## LuTe (F-43m)
r2SCAN+SOC results
computed band gap: 0.00 eV

## Ge1 Mg2 O2 S2 (Cm)
PBEsol results
E_f: -1.57 eV atom⁻¹

## Cu1 Na4 O5 V1 (Cmcm)
r²SCAN results
maximum spin magnetic moment on a single atom: 0.970 μB

## ScB5P6 (Amm2)
optB88-vdW results
E_f: 0.12 eV atom⁻¹

## magnesium bromide (R-3m), keeping the MgCl2 lattice
LDA results
G_Hill: 31.84 GPa
polycrystalline Young's modulus (Hill): 83.38 GPa
elastic constant C11: 111.2 GPa
elastic constant C12: 50.56 GPa
elastic constant C13: 52.89 GPa

## dhcp Pd (P63/mmc)
vdW-DF2 results
volume: 17.2 Å3/atom
measured: Pd (Fm-3m): volume = 14.71 Å³/atom (diffraction)

## Ba2Mn3As2O2 (I-4m2), -1% uniaxial strain along [110]
revPBE results
electronic DOS in a window of about ±0.2 eV centered on the Fermi energy: 0.343 states/eV per atom
maximum spin magnetic moment on a single atom: 4.022 μB

## trisodium vanadate (I-42m)
HSE06+D3(BJ) results
computed minimum vertical band gap: 5.763 eV

## Sb2S3, sheet, +0.75% biaxial strain in its plane
MACE-MPA-0 (machine-learned potential) results
strain energy per atom: 0.428 meV/atom
mean normal membrane stress (tension positive): 0.211 N/m

## CuScPCl (R3m), on the lattice of CuScAsCl
PBE+D3(BJ) results
average vF: 2.307 10⁵ m/s
spin polarisation of the electronic states near the Fermi level: 51.96 %
maximum spin magnetic moment on a single atom: 0.223 μB

## In2NAs (P-4m2), on the lattice of In2NP
r²SCAN results
remark: doubtful
electronic DOS in a window of about ±0.2 eV centered on the Fermi energy: 0.090 states/eV per atom

## C4 Ge3 Si7 (R3m), under an applied pressure of 3 GPa
LDA results
volume: 13.3 Å3/atom

## Tl2SnCl6 (Fm-3m), on the lattice of K2SnCl6
GLLB-SC results
computed minimum vertical band gap: 4.566 eV

## Al2 Au3 Cu2 Pd2 (P3m1)
PBEsol results
E_f: -0.37 eV atom⁻¹

## dhcp aluminum (P6_3/mmc)
PBE results
remark: without LO-TO splitting
top zone-centre optical mode: 314 1/cm

## PbSO4 (Pmn21)
SevenNet-0 (machine-learned potential) results
lowest q = 0 optical phonon frequency ν_opt (minus sign if imaginary): 32.58 1/cm

## Cu3 Sn1 (P6_3/mmc), +3% strain along the [1-100] axis, no transverse cell relaxation
PBEsol results
remark: doubtful: the k-mesh, or the interpolation on it, may be too coarse; without LO-TO splitting
top zone-centre optical mode: 219 1/cm

## Cs2CuAlBr6 (Fm-3m)
PBE results
remark: without LO-TO splitting
top zone-centre optical mode: 230 1/cm

## Se1 Te4 Zn5 (R3m)
LDA results
computed minimum vertical band gap: 0.816 eV

## zirconium germanate (I-4m2)
LDA results
conduction-band effective mass: 0.60 m0

## LuAgS2 (I41/amd), +1.6% biaxial strain in the (100) plane
PET-OMat-S (machine-learned potential) results
strain energy per atom: 2.715 meV/atom
direction-averaged in-plane stress σip (positive for tension): 1.458 GPa

## ScIn2AlN4 (P-42m), on the lattice of ScGa2AlN4
PBEsol results
average high-frequency dielectric constant: 6.249
direction-averaged n(0): 2.500
linear birefringence (e-ray index minus o-ray index): -0.034

## gold monobromide, 2D sheet
PBE0@PBE results
computed minimum vertical band gap: 3.815 eV

## ReMo3S5Te3 (P3m1)
PBE results
remark: doubtful: it includes the strain energy of another functional's geometry
E_f: -0.49 eV atom⁻¹

## Cd4 O4 P1 Y1 (P4/mmm)
r²SCAN results
computed band gap: 0.43 eV

## hexagonal-diamond germanium (P6_3/mmc), relaxed from the hexagonal diamond structure
MACE-MPA-0 (machine-learned potential) results
bulk modulus B: 77 GPa
measured: Ge (4-coordinated, Fd-3m): bulk modulus = 75 GPa

## ilmenite nickel(II) titanate, -1.2% equibiaxial strain in (0001)
rigid-ion Morse (force field) results
strain energy per atom: 4.015 meV/atom
direction-averaged in-plane stress σip (positive for tension): -5.226 GPa

## F4 In4 Mg1 N4 Zn1 (F-43m), keeping the MgZnSc4N4F4 lattice
PBE results
remark: doubtful
electronic DOS in a window of about ±0.4 eV centered on the Fermi energy: 0.211 states/eV per atom

## Ga2 La1 Mn1 (P4/mmm), -2.4% equibiaxial strain in (001)
PBEsol results
net magnetic moment μ: 0.77 μ_B/atom

## La2 Sc2 Si1 Sn1 (I4mm), +0.5% equibiaxial strain in (001)
PBEsol results
volume: 26.5 Å3/atom

## Ga1 In3 Se4 (P3m1), -1% equibiaxial strain in (0001)
PBE+D3(BJ) results
volume: 27.6 Å3/atom

## As2 In3 P1 (P3m1)
PBEsol results
remark: doubtful
G_Hill: 25.31 GPa
polycrystalline Young's modulus (Hill): 66.43 GPa
elastic constant C11: 96.43 GPa
elastic constant C12: 46.47 GPa
elastic constant C13: 33.81 GPa
elastic constant C33: 109.8 GPa